DFT results

At the r2SCAN+U level, Sr2NdFe3O9 (P-3c1) shows a mass density of 6.06 g/cc and an energy relative to competing phases of -2 meV/atom.
According to r²SCAN, AsO5V (Cc, No. 9) (element: Li) has a mean potential for lithium intercalation of 3.63 V and a Li intercalation capacity of 126 mAh/g.
According to r2SCANh, KNO (P-1, No. 2) has a theoretical direct band gap of 3.71 eV, a mass density of 2.43 g/cc and an energy relative to competing phases of 16 meV/atom.
According to r²SCAN, AsFe2 (P4/nmm, No. 129) has a mass density of 7.39 g/cc, a crystal binding energy relative to isolated atoms of 4.10 eV atom⁻¹ and an electronic density of states at the Fermi level N(EF) of 0.43 per eV per atom.
According to r²SCAN, KPd2Sb2 (I4/mmm, No. 139) has a mass density of 6.69 g/cc, a crystal binding energy relative to isolated atoms of 3.33 eV atom⁻¹ and an electronic density of states at the Fermi level N(EF) of 0.50 per eV per atom.
According to HSE06, alpha-C3Mg2 has a magnetic moment of 0.00 Bohr magnetons per atom.
According to diffusion Monte Carlo on cohesion (with LDA's fixed nodes, against r2SCAN+rVV10), Rb3Y4Sb3S12 (P-1) has a DMC correction to E_coh of -0.12 eV atom⁻¹.
At the r2SCAN+D4 level, BH6N (Cmc21, No. 36) shows a ΔEf of -0.30 eV atom⁻¹.
According to HSE06, BrCl2CsSr (Cmcm, No. 63) has a theoretical energy gap of 6.09 eV.
At the PBE+U linear response, mean field level, AsMnNbO2 (Ama2, No. 40) (transition: Néel) shows a T_N^MFA (linear response) of 911 K.
At the r2SCAN+U level, CoF3He (P-6, No. 174) shows a largest atomic magnetic moment of 3.12 μB, a μ_0M_s of 0.00 T and an energetic preference for ferromagnetism over the lowest-lying alternative ordering of -149 meV per magnetic atom.
At the r2SCAN+U+rVV10 level, K2NiMnCl6 (P21/c) shows a magnetic moment of 0.00 Bohr magnetons per atom.
At the r2SCAN+rVV10 level, Cs2Fe5O8 (P3m1, No. 156) shows a magnetic moment of 0.00 Bohr magnetons per atom.
According to r2SCANh, Ba2O6PbTi (P4mm, No. 99) has a theoretical energy gap of 2.32 eV.
At the PBEsol+DMFT at 600 K with a fixed double counting, paramagnetic level, Ca2Mn4Si4Th (I4/mmm, No. 139) (double counting: fixed, kelvin: 600) shows a paramagnetic DMFT band gap of 0.0 eV, a largest long-lived local moment of the paramagnet along a single axis from dynamical mean-field theory of 2.9 μB and a largest unscreened (instantaneous) local moment along one axis within DMFT of 3.24 μB.
According to r2SCAN+rVV10, As2BaCsP5 (P21/m, No. 11) has a ΔEf of -0.56 eV atom⁻¹.
At the r2SCAN+rVV10 level, Cd3Mg3Mn2Te8 (P21/m, No. 11) shows a theoretical direct band gap of 2.10 eV.
At the r²SCAN level, CrFeNi2 (I4/mmm) shows a ΔEf of -0.01 eV atom⁻¹.
At the optB86b-vdW level, NbSSe (R3m, No. 160) shows a mass density of 5.46 g/cc and an electronic density of states at the Fermi level N(EF) of 0.95 per eV per atom.
According to PBEsol, BiCePd6 (Fm-3m, No. 225) has a log10(TK in K) of 3.7, a Ce 4f⁰ weight in the Kondo model of 44 % and an average 4f hybridisation strength Δ in the 3 eV window just below EF of 284 meV.
At the r²SCAN level, InOsO4 (I41md) (species: O2) shows a ΔE for O2 release of 2.66 eV per molecule and a mass loss as O2 in the first decomposition step of 2.2 %.
At the PBE level, AsO3Sb (F-43m, No. 216) shows a magnetic moment of 0.00 Bohr magnetons per atom.
According to PBE, B2Cr (R-3m, No. 166) has a volume of 7.8 Å³ per atom. When B2Cr (P6/mmm) is measured, the volume is 7.82 Å³/atom (diffraction).
According to PBE, LaMgZn (P-62m, No. 189) has a volume of 25.4 Å³ per atom.
At the LAK level, LiSbSr (P63/mmc, No. 194) shows a ΔEf of -0.99 eV atom⁻¹.
At the PBE level, AgCs2P (Cmcm, No. 63) shows a volume of 36.2 Å³ per atom.
According to HSE06, FOTl (Imm2, No. 44) has a theoretical direct band gap of 1.38 eV.
At the PBE level, B2Os4SiTa3 (P4/mbm, No. 127) shows a mass density of 16.78 g/cc, an energy relative to competing phases of 164 meV/atom, a crystal binding energy relative to isolated atoms of 7.86 eV atom⁻¹ and an electronic density of states at the Fermi level N(EF) of 0.52 per eV per atom.
According to r²SCAN, As2Be2Sr (P-3m1, No. 164) has a theoretical energy gap of 0.89 eV.
According to r²SCAN, In2LiO6Sb (Pc, No. 7) has a magnetic moment of 0.00 Bohr magnetons per atom.
According to r2SCAN+U, FeLi3O5Pt (P21/m, No. 11) has a mass density of 6.24 g/cc and an energy relative to competing phases of 52 meV/atom.
At the r2SCAN+U level, K6Mn7Sb3O18 (P-1) shows an energy relative to competing phases of 25 meV/atom.